r2SCAN run on K2HgGeSe4 in I-42m finished: average volume per atom = 28.0 Å³ per atom
r2SCAN run on Ni₂Ti in #139 finished: average volume per atom = 12.2 Å³ per atom
PBE run on Cs5MnS4 in I222 finished: average volume per atom = 41.8 Å³ per atom
vdW-DF-cx run on Cl₃Li₄NbSe₂ in #160 finished: average volume per atom = 16.9 Å³ per atom
r2SCAN run on CsO₄Pu in #127 finished: average volume per atom = 19.1 Å³ per atom
PBE+U run on MnO₆V₅ in #12 finished: average volume per atom = 10.7 Å³ per atom
HSE06 run on B2O3 in Cc finished: average volume per atom = 12.6 Å³ per atom [measured: B2O3 (P3121): volume 9.05 Å³/atom (diffraction)]
r2SCAN run on CsCl-type PbS finished: average volume per atom = 24.1 Å³ per atom [measured: PbS (Fm-3m): volume 25.86 Å³/atom (120 K, diffraction)]
r2SCAN run on F₅SnTl₃ in #63 finished: average volume per atom = 21.8 Å³ per atom
r²SCAN+U run on Co₂Cs₃O₅ in #8 finished: average volume per atom = 20.4 Å³ per atom
r2SCAN run on Zr3MnN in Pm-3m finished: average volume per atom = 17.9 Å³ per atom
r2SCAN run on Fe₂O₅Sr₂ in #123 finished: average volume per atom = 12.9 Å³ per atom [measured: Fe2O5Sr2 (Ima2): volume 13.57 Å³/atom (diffraction)]
r2SCAN run on B₂Ir₃Tm in #191 finished: average volume per atom = 13.2 Å³ per atom
HSEsol run on CdBr2 in P-3m1 finished: average volume per atom = 30.1 Å³ per atom
r2SCAN run on LiAgGa2Te4 in I-4 finished: average volume per atom = 30.3 Å³ per atom
r2SCAN run on Th2FeSb2 in Pn-3m finished: average volume per atom = 27.5 Å³ per atom